DFT results

Crystal & Space group & Case & Theory & Remark & Result & measured \\
\hline
ordered Hf0.125Ti0.875Si & #6 & +0.5% [010] uniaxial strain & DFT (r2SCAN) & - & volume 15.1 A^3/atom & - \\
Ni6SbTe2 & #107 & +2% (110) biaxial strain & DFT (LDA) & - & strain perpendicular to the (110) plane -2.148 % & - \\
TaVO4 & Cmmm & on the lattice of TaWO4 & DFT (PBE) & - & wavenumber of the lowest-lying optical phonon at the Brillouin zone centre (negative if imaginary) -200.4 cm⁻¹ & - \\
Ag2BiGaO4 & P-3m1 & - & DFT (LDA) & - & harmonic mean of the directional hole effective masses 1.592 m_0 & - \\
ReSSe & #160 & fixed WSSe cell & DFT (PBE) & - & mean density of states in a window of roughly ±0.2 eV centred on E_F 0.916 states/eV per atom; average electron speed at the Fermi level 2.564 10⁵ m/s & - \\
TiGeSi2N4O2 & P1 & -1% uniaxial strain along [010] & DFT (PBE) & doubtful & harmonic mean of the directional hole effective masses 2.949 m_0 & - \\
ordered Sn0.5Ge0.5O2 & #109 & +3% (001) biaxial strain & PET-MAD-S 1.6 (machine-learned potential) & - & volume 11.2 A^3/atom & - \\
barium selenide (BaSe3) & #113 & - & DFT (r2SCAN) & - & a-axis length 7.354 Å; cell parameter along the c axis 4.281 Å; density ρ 5.368 g/cc; mean NN distance 2.630 Å; shortest center-to-vertex distance in the Ba coordination polyhedron 3.377 Å; longest Ba bond length in the first coordination shell 4.281 Å & a = 7.287, c = 4.252 Å (single crystal, single-crystal X-ray diffraction), density = 5.52 g/cm³ (BaS3 type, X-ray powder diffraction) \\
hafnium zirconium tin sulfide (Hf2ZrSnS8) & #121 & - & SevenNet-0+D3(BJ) (machine-learned potential) & - & isotropic shear modulus μ (Hill approximation) 11.18 GPa; E_VRH 32.39 GPa; elastic stiffness constant C11 159.5 GPa; elastic stiffness constant C12 93.65 GPa; elastic stiffness constant C13 75.70 GPa; elastic stiffness constant C33 142.6 GPa & - \\
calcium tin oxide (Ca2SnO4) & #55 & -1.5% strain along [001], no Poisson relaxation & DFT (PBE) & - & mean NN distance 2.172 Å; shortest center-to-vertex distance in the Sn coordination polyhedron 2.056 Å; longest Sn bond length in the first coordination shell 2.156 Å & - \\
Al2AsSb & P-4m2 & - & DFT (PBEsol) & without LO-TO splitting & top zone-centre optical mode 356 cm⁻¹ & - \\
silver gallium antimonide (Ag6GaSb) & #25 & - & DFT (r2SCAN) & - & mean density of states in a window of roughly ±0.2 eV centred on E_F 0.268 states/eV per atom & - \\
cesium copper molybdenum sulfide (CsCuMoS4) & #216 & - & DFT (r2SCAN) & - & enthalpy of formation -0.72 eV/atom & - \\
ordered ZrSe0.5S0.5 & #44 & fixed Ti2SeS cell & DFT (r2SCAN) & - & mean NN distance 2.532 Å; Zr-site bond length averaged over the 6 nearest neighbours 2.543 Å & - \\
ordered Sn0.2Si0.8C & #156 & - & SevenNet-l3i5 (machine-learned potential) & - & volume 11.6 A^3/atom & - \\
V2WTiO8 & Pm & - & TPSS & - & net magnetization 0.27 μB per atom & - \\
InGaAl3N5 & R3m & +1% biaxial strain in the (0001) plane & MACE-MPA-0 (machine-learned potential) & - & volume 12.0 A^3/atom & - \\
α-LiAlO2 & - & - & r2SCAN+D4 & - & computed min. direct gap 7.732 eV & - \\
vanadium tungsten boride (VWB4) & #187 & - & DFT (PBE) & - & density ρ 8.729 g/cc; mean NN distance 1.906 Å; a-axis length 2.981 Å; cell parameter along the c axis 13.75 Å; V-site bond length averaged over the 10 nearest neighbours 2.271 Å & - \\
Ga3Te2S & P-3m1 & P-3m1 order with 17% unlike pairs & DFT (r2SCAN) & - & density ρ 6.035 g/cc; mean NN distance 2.764 Å; a-axis length 4.016 Å; cell parameter along the c axis 19.56 Å & - \\
tin platinum sulfide (Sn3PtS8) & #164 & - & DFT (LDA) & - & volume 20.2 A^3/atom & - \\
barium aluminum zirconium oxide (BaAl2ZrO6) & #155 & - & vdW-DF & - & harmonic mean of the directional hole effective masses 1.066 m_0 & - \\
YLuScAlO6 & #146 & - & MACE-MPA-0 (machine-learned potential) & - & elastic stiffness constant C44 77.13 GPa; Hill-averaged Poisson ratio 0.301; longitudinal acoustic velocity (polycrystalline average) 6.797 km/s; v_t (polycrystal) 3.629 km/s; Θ_D (elastic) 523.8 K & - \\
gallium germanide (GaGe) & #186 & - & rVV10 & doubtful: it includes the strain energy of another functional's geometry & enthalpy of formation 0.17 eV/atom & - \\